First-principles data

compound; space group; case; functional; remark; result; measured
AlIn2As2Sb; P3m1, #156; (11-20) slab, thickness t = 4.3 Å; r²SCAN; -; valence band maximum below the vacuum level 5.4 eV; -
ZnMg6O7; R-3m, #166; N_{O} center (site 3 of 4), 14.3% N doping; revTPSS; -; "theoretical largest spacing between adjacent energy levels near the Fermi level 1.715 eV; theoretical electronic gap between occupied and empty levels 0.000 eV"; -
SnPtS; P213, #198; As_{S} center, 1 out of 8; PET-OMat-S (machine-learned potential); -; energy of substitution 0.6 eV; -
LaMnAs; P4/nmm; (100) surface, 4.0 Å film; GGA-PBEsol; -; magnetic moment per atom 0.3 μ_B/atom; -
boron nitride; P-6m2, #187; two-dimensional structure, number of layers: 2; r²SCAN; doubtful; electron affinity (EA) 1.0 eV; BN (cubic, F-43m): electron affinity -0.3 eV
pyrite copper disulphide; -; Br_{S} center, 1 out of 16; DFT-LDA; -; "cell parameter a 5.693 Å; average distance from the dopant site to its nearest neighbor 2.328 Å; per-atom volume change ΔV/V0 1.886 %"; -
L12 Pt3Sc; Pm-3m, #221; (111) slab, thickness t = 4.6 Å; AM05; doubtful: it includes the strain energy of another functional's geometry; γ_surf 2.1 J/m2; -
HfSTe; P3m1; -; SevenNet-0 (machine-learned potential); doubtful: it includes the strain energy of another functional's geometry; formation energy -1.2 eV per atom; -
PbFe3Hf3Ge2; P-62m, #189; -; GGA-PBEsol; -; theoretical band-gap energy 0.0 eV; -
AlIn3O6; R3, #146; -; SevenNet-0 (machine-learned potential); -; "elastic modulus C44 59.82 GPa; maximum zone-centre phonon frequency ω_max of the modelled cell 597.0 cm-1; Poisson's ratio (Hill) 0.323; longitudinal wave velocity of the polycrystalline aggregate 6.167 km s⁻¹; S-wave velocity of the polycrystalline material 3.151 km s⁻¹; Debye temperature (elastic) 459.0 K"; -
M'-type yttrium orthotantalate; -; (010) slab, thickness t = 11.1 Å; r2SCAN+D3(BJ); -; valence band maximum below the vacuum level 7.9 eV; -
Y2InSc2N5; Immm, #71; (010) slab, thickness t = 4.7 Å; DFT-LDA; -; electron affinity (EA) 3.0 eV; -
AlGaIn2P4; P3m1, #156; (11-20) slab, thickness t = 6.1 Å; GGA-PBE; -; electron affinity (EA) 4.4 eV; -
Sn4Pt; Ccce, #68; (001) slab, thickness t = 9.8 Å; r²SCAN; -; work function φ 4.5 eV; Sn4Pt (orthorhombic Sn4Pt, Ccce): work function 4.7 eV (film, (010) face, photoemission secondary electron cut-off)
Pt2SSe2Te; P3m1; P substituting for S, 1 in 4; rev-vdW-DF2; -; density of states within about 0.4 eV of the Fermi energy 0.288 states/eV per atom; -
B1 zirconium mononitride; -; (001) slab, thickness t = 6.9 Å; GGA-PBE; -; "mean nearest-neighbour (NN) spacing 2.228 Å; film thickness (nucleus to nucleus) 4.747 Å; closest atom–atom distance 2.157 Å"; -
Mg2SSe; R3m; (11-20) surface, 6.2 Å film; PBEsol+D3(BJ); -; electron affinity (EA) 3.1 eV; -
Co3Ir; P63/mmc; (0001) surface, 8.2 Å film; GGA-PBEsol; -; magnetic moment per atom 1.4 μ_B/atom; -
SnSiGe2; C2/m, #12; (001) slab, 21.3 Å slab, dangling bonds saturated with H; DFT-LDA; doubtful: it includes the strain energy of another functional's geometry; E_surf with the bulk solid and H2 molecules as reference states 0.420 J/m2; -
VNbTa2O10; Pm, #6; neutral Nb_{Ta} center (site 1 of 2), supercell size: 28 atoms, reference: pure elements; GGA-PBE; doubtful: it includes the strain energy of another functional's geometry; ΔEf 0.6 eV; -
Al2TeSe; R3m, #160; two-dimensional structure, number of layers: 2; PET-OMat-S+D3(BJ) (machine-learned potential); -; cleavage energy Ecl 0.3 J/m2; -
Pt3Li2B; P4332, #212; (001) slab, thickness t = 6.8 Å; r2SCAN+rVV10; -; work function φ 4.6 eV; -
CoFeB2; P21/m, #11; (010) slab, thickness t = 9.0 Å; GGA-PBE; -; "mean nearest-neighbour (NN) spacing 1.934 Å; film thickness (nucleus to nucleus) 7.427 Å; closest atom–atom distance 1.774 Å"; -
Zr3Hf2S10; -; P_{S} center (site 2 of 5) in a sheet, 1 out of 20; r²SCAN; -; "theoretical largest spacing between adjacent energy levels near the Fermi level 1.226 eV; theoretical electronic gap between occupied and empty levels 0.000 eV"; -